Simulation summary

r2SCAN meta-GGA run on TiW8 in I4/mmm finished: root mean square Fermi velocity = 8.39 10⁵ m/s, ω_p,a = 5.66 eV, b-axis plasma frequency = 5.66 eV, intraband plasma frequency for c-axis polarisation = 5.94 eV
r2SCAN+rVV10 run on Mg2CdZn2Te5 in C2 finished: cell volume per atom = 31 Å^3/atom
r2SCAN meta-GGA run on TlNi2Se2 (thallium nickel selenide) in I4/mmm finished: net spin moment = 0.0 μB per atom
r2SCAN+rVV10 run on Mn3WO6 (manganese tungsten oxide) in R-3 finished: largest atomic magnetic moment = 4.02 Bohr magnetons, saturation magnetic polarisation J_s = 0.00 T, ferromagnetic stabilization energy relative to the lowest competing magnetic order = -37 meV per magnetic atom; vs experiment: Mn3WO6 (Ni3TeO6-type, R3): ordered moment 4.2 μB (for Mn, 5 K, neutron powder diffraction)
r2SCAN meta-GGA run on SrV10O15 (strontium vanadium oxide) in Cmce finished: E_form = -2.7 eV/atom
r2SCAN meta-GGA run on clinopyroxene calcium magnesium metasilicate(010) surface, atoms: as cut finished: ionization potential (semilocal DFT) = 7.66 eV, semilocal EA = 1.70 eV
r2SCAN, against HSE06's band edges run on chalcopyrite CuBSe2 in I-42d, Pb_{Se} finished: donor energy level below the bottom of the conduction band = 1.67 eV, acceptor level position above E_v = 1.52 eV, depth of the deepest CTL from the closest band edge = 0.87 eV
r2SCAN+rVV10 run on Ba8Ag7SnTe8F8 in F222, (010) surface finished: γ_surf = 0.6 J/m²